Formula	Space group	measured	Method	Result
ThGeO4	I41/a	ThGeO4 (I41/amd): volume = 14.24 Å³/atom (diffraction)	r2SCAN+rVV10	volume per atom 12.7 Å^3/atom
NaK2IF2	No. 123	-	r²SCAN	volume per atom 23.1 Å^3/atom
LaSc(BO3)2	R-3c	-	HSE	calculated smallest valence-to-conduction band separation at the same k-point 6.85 eV
TaRe2B6	R-3m	-	r²SCAN	calculated band gap 0.00 eV
ScLiRb2F6	No. 225	-	r2SCAN+rVV10	enthalpy of formation -3.65 eV/atom
MoGdO3	No. 62	-	r²SCAN	volume per atom 12.4 Å^3/atom
PbNaSbTe3	No. 8	-	r2SCAN+rVV10	magnetization M 0.00 Bohr magnetons per atom
S8I	P-1	-	r2SCAN+D4	magnetization M 0.00 Bohr magnetons per atom
PdCsF4	No. 127	-	r²SCAN	magnetization M 0.00 Bohr magnetons per atom
IrSbI	No. 14	-	r²SCAN	enthalpy of formation 0.04 eV/atom
MgS2O7	P-1	-	HISS	calculated bandgap energy E_g from HISS 9.04 eV; calculated smallest vertical gap relative to the band gap E_g, both from HISS 0.00 eV
NaTaO3	Im-3	-	r²SCAN	modulus of rigidity (G) 91.4 GPa; Young's modulus E 227 GPa
BiRbSi2O6	No. 5	-	r²SCAN	volume per atom 17.1 Å^3/atom
GaSrLiAs2	No. 156	-	r²SCAN	calculated density 4.55 g/cc; energy of cohesion 3.30 eV/atom; density of states at the Fermi level 0.016 per eV per atom
Fe2SmSiC	No. 63	-	GGA-PBE	modulus of rigidity (G) 65 GPa; Young's modulus E 172 GPa
LiCdBr3	P3m1	-	r2SCAN+D4	volume per atom 28.0 Å^3/atom
cubic perovskite thallium cadmium fluoride	-	-	GGA-PBE	enthalpy of formation -2.02 eV/atom
CuScS2	P-3m1	CuScS2 (P3m1): volume = 18.40 Å³/atom (diffraction)	r²SCAN	volume per atom 16.8 Å^3/atom
InZn2NaS4	No. 166	-	HSE	calculated band gap 3.20 eV
chromium(II) fluoride	No. 60	-	r2SCAN+U+rVV10	calculated smallest valence-to-conduction band separation at the same k-point 2.01 eV
MoMnP2	P63/mmc	-	r²SCAN	B_0 147 GPa
FeOHF	No. 164	-	r2SCAN+rVV10	calculated band gap 0.00 eV
MgCu2-type Pt2Tm	-	-	GGA-PBE	enthalpy of formation -1.10 eV/atom
CrSb3O6	Ima2	-	r2SCAN+U	enthalpy of formation -1.61 eV/atom
GaSO4F	No. 12	-	r2SCAN+rVV10	volume per atom 12.2 Å^3/atom
Hf2SbS5Br	No. 11	-	GGA-PBE	calculated band gap 0.47 eV
CsSiI3	No. 160	-	r²SCAN	enthalpy of formation -0.81 eV/atom
Al2Ba3GeP3	No. 9	-	a learned potential, which relaxed it where DFT didn't	volume after relaxation with a machine-learning potential only 27.84 Å^3/atom; formation energy after relaxation with a machine-learned potential only -0.925 eV/atom; distance to the convex hull for the structure optimised solely with a machine-learnt potential 96 meV atom⁻¹
EuHfN2	Fd-3m	-	r²SCAN	magnetization M 1.69 Bohr magnetons per atom
FeTlO2	No. 46	-	r2SCAN+U+rVV10	magnetization M 0.00 Bohr magnetons per atom
CaRb2H4	No. 139	-	r²SCAN	calculated density 2.39 g/cc; formation energy with respect to competing phases 4 meV atom⁻¹
CaSiB2O6	P1	-	GGA-PBE	volume per atom 10.3 Å^3/atom